SevenNet-l3i5 (machine-learned potential) run on Sn2Si7C (P1, no. 1), -2.4% biaxial strain in the (001) plane (remark: doubtful: it relaxed to a cell whose proportions differ from the given one's by over 8%) finished: volume per atom = 19.7 Å^3/atom
PBE run on SnGeS2, sheet, +1.5% uniaxial strain in its plane, at right angles to a shortest lattice vector finished: E_vac − E_VBM = 4.83 eV
PBEsol run on layered hexagonal aluminum nitride, started as P63/mmc finished: density = 3.482 g cm⁻³, mean nearest-neighbor separation = 1.906 Å, unit cell dimension a = 3.302 Å, unit cell dimension c = 4.141 Å, minimum distance from Al to any other atom = 1.906 Å; vs experiment: AlN (P63mc): density = 3.3 g/cm³ (ceramic, AlN > 97%)
PET-OMAD-S (machine-learned potential) run on BiAu (P3m1, no. 156) finished: volume per atom = 26.1 Å^3/atom
revPBE+D3(BJ) run on GaIn3Se3S (P3m1, no. 156) finished: directionally averaged hole effective mass (harmonic mean) = 0.191 m_0
r²SCAN run on Ti3HfSi4 (Pm, no. 6), +3% biaxial strain in the (001) plane finished: electronic DOS in a window of about ±0.2 eV centered on the Fermi energy = 0.290 states/eV per atom, ΔE vs. the undeformed cell = 23.64 meV/atom, average of the two in-plane principal stresses (tension taken as positive) = 8.130 GPa
PET-OMAD-S (machine-learned potential) run on Al2InAs2Sb (Imm2, no. 44), +1.6% uniaxial strain along [010], other dimensions held finished: ΔE vs. the undeformed cell = 2.062 meV/atom, uniaxial normal stress (compression negative) = 1.569 GPa
LDA run on HfSnO4 (F-43m, no. 216) (remark: without LO-TO splitting) finished: highest optical phonon frequency at Γ = 976 cm-1
PBEsol run on RuZrN2 (R-3m, no. 166), +1.5% uniaxial strain along [11-20] finished: softest optical mode frequency at q = 0 (negative if unstable) = 118.0 cm-1
PBEsol+U run on lead titanate (R3m, no. 160) finished: calculated Eg = 2.33 eV
rev-vdW-DF2 run on CaSSe4 (Pmn21, no. 31) finished: density = 3.233 g cm⁻³, mean nearest-neighbor separation = 2.437 Å, unit cell dimension a = 8.061 Å, b-axis lattice constant = 6.893 Å, unit cell dimension c = 7.174 Å, mean Ca-site bond distance (CN = 5) = 2.962 Å
PBE run on L12 GaPt3 (Pm-3m, no. 221) finished: volume per atom = 15.3 Å^3/atom; vs experiment: GaPt3 (P4/mbm): volume = 14.76 Å³/atom (diffraction)
rigid-ion Morse (force field) run on TiGeSi2O8 (Immm) finished: Hill shear modulus = 132.4 GPa, E_Hill = 343.1 GPa, Voigt-Reuss-Hill Poisson ratio ν_VRH = 0.296, longitudinal sound velocity vl (polycrystalline) = 9.941 km s⁻¹, polycrystalline transverse sound velocity = 5.350 km s⁻¹, elastic-constant Debye temperature TD = 851.3 K
PBE run on zirconium diboride (P6/mmm, no. 191), on the lattice of AlB2 finished: softest optical mode frequency at q = 0 (negative if unstable) = 569.5 cm-1
PBE0@PBE run on Ga2PI (R3m, no. 160) finished: calculated direct gap Eg,dir = 2.021 eV
revPBE run on B2 CoAl (Pm-3m), at 5 GPa finished: volume per atom = 11.5 Å^3/atom